DFT results

Calculations on monoclinic RbTaSI4 (C2, no. 5) with r²SCAN+D3(BJ) yield a computed band gap of 1.61 eV.

With r²SCAN+D3(BJ), we obtain for rhombohedral Sc2ZrN2 (R-3m, no. 166) a computed band gap of 0.00 eV.

With DFT-PBEsol, we obtain for tetragonal SrRhGeSi2 (I4mm, no. 107) an E_f of -0.67 eV/atom.

Calculations on trigonal Ca2CoO3 (P-3m1, no. 164) (constrained to the Ca2MnO3 lattice) with DFT (r2SCAN) yield an average nearest-neighbor distance ⟨dNN⟩ of 2.309 Å and a mean distance d_avg of the 6 nearest atoms from the Co site of 2.233 Å.

With hybrid DFT (HSE06), we obtain for TiMoN (Imma) an E_f of -0.85 eV/atom.

With CHGNet 0.3.0+D3(BJ) (machine-learned potential), we obtain for γ-CsPbI3 (-2.4% strain along the [100] axis, no transverse cell relaxation) (remark: without LO-TO splitting) a highest-frequency Γ mode without LO–TO splitting of 94 cm-1.

With mBEEF, we obtain for L12 Mn3Ge a mean atomic volume of 12.2 Å3/atom.

With DFT-PBEsol, we obtain for AgCu2PTe4 (I-42m) an incompressibility of 59 GPa.

Calculations on CaPdGa2Ge (I4mm) with DFT-PBEsol yield an incompressibility of 80 GPa.

With DFT-PBEsol, we obtain for rhombohedral La2CoSn (R3m, no. 160) a mean atomic volume of 23.9 Å3/atom.

Calculations on Mg2Si3 (Pnnm) with rev-vdW-DF2 (remark: doubtful: the cell isn't fully relaxed) yield a mean atomic volume of 19.8 Å3/atom.

Calculations on MgZnP (C2/m) with DFT (r2SCAN) yield a computed Eg (direct) of 1.431 eV.

With vdW-DF3-opt1, we obtain for orthorhombic TiSiO4 (Cmmm, no. 65) (remark: without LO-TO splitting) a highest-frequency Γ mode without LO–TO splitting of 851 cm-1.

With DFT-PBEsol, we obtain for rhombohedral V2GaN (R-3m, no. 166) a bulk resistivity at room temperature of 28.2 micro-ohm cm.

Calculations on trigonal CrGa2S4 (P-3m1, no. 164) (under biaxial strain of +0.75% in the (0001) plane) with DFT (r2SCAN) yield a total magnetic moment per atom of 0.55 Bohr magnetons per atom.

Calculations on alpha-MgCl2 (R-3m) (+3.6% shear strain between [1-100] and [11-20]) with HSE06+D3 yield a computed band gap of 7.03 eV. In experiments on unstrained MgCl2 (R-3m), the band gap is 7.5 eV (estimated from Cl K X-ray emission and absorption spectra).

With DFT (r2SCAN), we obtain for tetragonal Pt5Au (P4/mmm, no. 123) (remark: without LO-TO splitting) a highest-frequency Γ mode without LO–TO splitting of 185 cm-1.

Calculations on tetragonal ordered LiIn0.5Al0.5Se2 (I-4, no. 82) with hybrid DFT (HSE06) (remark: doubtful: it includes the strain energy of another functional's geometry) yield an E_f of -1.13 eV/atom.

Calculations on monoclinic ordered Cs0.5Rb0.5InI3 (Cm, no. 8) with DFT (r2SCAN) yield an E_f of -1.24 eV/atom.

Calculations on rhombohedral LaAlPAs (R3m, no. 160) with r²SCAN+D3(BJ)-ATM yield an E_f of -0.83 eV/atom.

With DFT-PBEsol, we obtain for Mn4STe3 (R3m) (remark: not the ground state) a total magnetic moment per atom of 2.36 Bohr magnetons per atom.

With DFT (r2SCAN), we obtain for CdS (P42/mnm) (-2.4% uniaxial strain along [110]) a mean strain normal to the load axis of 0.771 %.

Calculations on tetragonal YRu2GeSi (I4mm, no. 107) (under biaxial strain of +2% in the (001) plane) with DFT-PBEsol (remark: without LO-TO splitting) yield a highest-frequency Γ mode without LO–TO splitting of 385 cm-1.

Calculations on tetragonal ordered CaSe0.8Te0.2 (I4/m, no. 87) with evGW@r²SCAN yield a computed band gap of 4.16 eV.